| Formula | Symmetry | Case | Method | Remark | Result | lab value |
|---|---|---|---|---|---|---|
| RbSr3AsSe2 | P4/mmm | - | vdW-DF-cx | - | cell volume per atom 35.9 A^3/atom | - |
| rutile SnO₂ | - | +1% biaxial strain in the (001) plane | MACE-MPA-0 (machine-learned potential) | - | cell volume per atom 12.7 A^3/atom | unstrained SnO2 (P42/mnm): volume 11.91 Å³/atom (diffraction) |
| cubic Si₃N₄ | - | - | LDA | doubtful: it includes the strain energy of another functional's geometry | energy per atom referenced to the P63/m structure 68.89 meV per atom | - |
| Bi1 I6 Rb1 Tl2 | Fm3̄m | on the lattice of Cs2RbBiI6 | SevenNet-0 (machine-learned potential) | - | lowest optical-branch frequency at the BZ center (negative for an imaginary mode) -26.06 cm-1 | - |
| Hf2 Ru1 V3 | P6₃/mmc | - | PBE | - | formation energy per atom -0.30 eV atom⁻¹ | - |
| ordered Mg₀.₂₅Zn₀.₇₅O | P3m1 | +1.6% biaxial strain in the (0001) plane | WC | - | harmonic mean of the directional hole effective masses 0.609 mₑ | - |
| Cd2SeTe | R3m | -2% biaxial strain in the (0001) plane | PBE | - | ε⊥ (normal to the (0001) plane) 1.609 % | - |
| Ag1 Au2 Pd1 | F4̄3m | - | PBEsol | - | N(E) within ~0.2 eV of EF 0.296 states/eV per atom; mean carrier speed at the Fermi energy 9.312 10⁵ m/s | - |
| ordered In₀.₅Al₀.₂₅Ga₀.₂₅P₀.₂₅As₀.₇₅ | R3m | - | MACE-MPA-0 (machine-learned potential) | - | formation energy per atom -0.30 eV atom⁻¹ | - |
| pyrite-type GeO₂ | - | at 6 GPa | PBEsol | - | length of lattice vector a 4.676 Å; crystallographic density Dx 6.797 g/cm³; average nearest-neighbor distance 1.911 Å; min. Ge–1NN distance 1.911 Å; longest Ge–X distance (X = first-shell neighbor) 1.911 Å; volumetric change -2.193 % | GeO2 (tetragonal, P42/mnm) at ambient pressure: density 6.239 g/cm³ (298 K) |
| Ge2 Hf1 Si1 | P4̄m2 | - | LDA | - | formation energy per atom 0.41 eV atom⁻¹ | - |
| O6 Si2 Zr1 | C222 | - | SevenNet-0 (machine-learned potential) | - | cell volume per atom 17.7 A^3/atom | - |
| GaHf2NbO8 | I-4 | - | HSE06@PBE | - | calculated Eg 5.07 eV | - |
| Sc3AlN4 | R-3m | - | PBEsol | doubtful: the gap is so narrow that the bands may be crossed or inverted | calculated Eg 0.12 eV | - |
| Mo2 N6 Ta1 W3 | P3m1 | +1.6% biaxial strain in the (0001) plane, other dimensions held | PET-OMat-S (machine-learned potential) | - | total energy per atom referenced to zero strain 12.35 meV per atom; mean in-plane normal stress in the tension-positive convention 11.35 GPa | - |
| Al2 B2 N3 Sb1 | R3m | - | PBE+D3(BJ) | - | N(E) within ~0.2 eV of EF 0.106 states/eV per atom | - |
| Co1 Pt1 Si1 | F4̄3m | - | optB88-vdW | - | N(E) within ~0.2 eV of EF 0.507 states/eV per atom; mean carrier speed at the Fermi energy 5.685 10⁵ m/s | - |
| layered perovskite LiLaTiO₄ | - | -2.25% biaxial strain in the (001) plane, other dimensions held | r2SCAN+SOC | - | calculated Eg 2.83 eV | - |
| O1 Pt2 Te1 | - | 2D sheet | HSE06 | doubtful: this k-mesh is coarse for a metal | workfunction 4.88 eV | - |
| Cl1 H1 Li2 | R3̄m | +2% uniaxial strain along [1-100] | PBE0@PBE | - | calculated min. direct gap 5.680 eV | - |
| ordered ZnSe₀.₅Te₀.₅ | Pm | -2.25% biaxial strain in the (001) plane | HSE06@PBE | - | calculated Eg 1.89 eV | unstrained ZnSe0.5Te0.5 (alloy, F-43m): band gap 2.3 eV |
| NaZnHCl2 | Pmmm | at 20 GPa | HSE06@PBE | - | calculated min. direct gap 4.954 eV | - |
| MoGeSi | I4mm | -0.75% uniaxial strain along [001] | PBEsol | - | N(E) within ~0.2 eV of EF 0.113 states/eV per atom; total energy per atom referenced to zero strain 1.034 meV per atom; longitudinal stress in uniaxial tension (+) or compression (−) -3.086 GPa | - |
| Co1 Ni1 Ru1 Si6 | P3m1 | at 20 GPa | SevenNet-0 (machine-learned potential) | doubtful: it relaxed to a cell whose proportions differ from the given one's by over 8% | cell volume per atom 12.5 A^3/atom | - |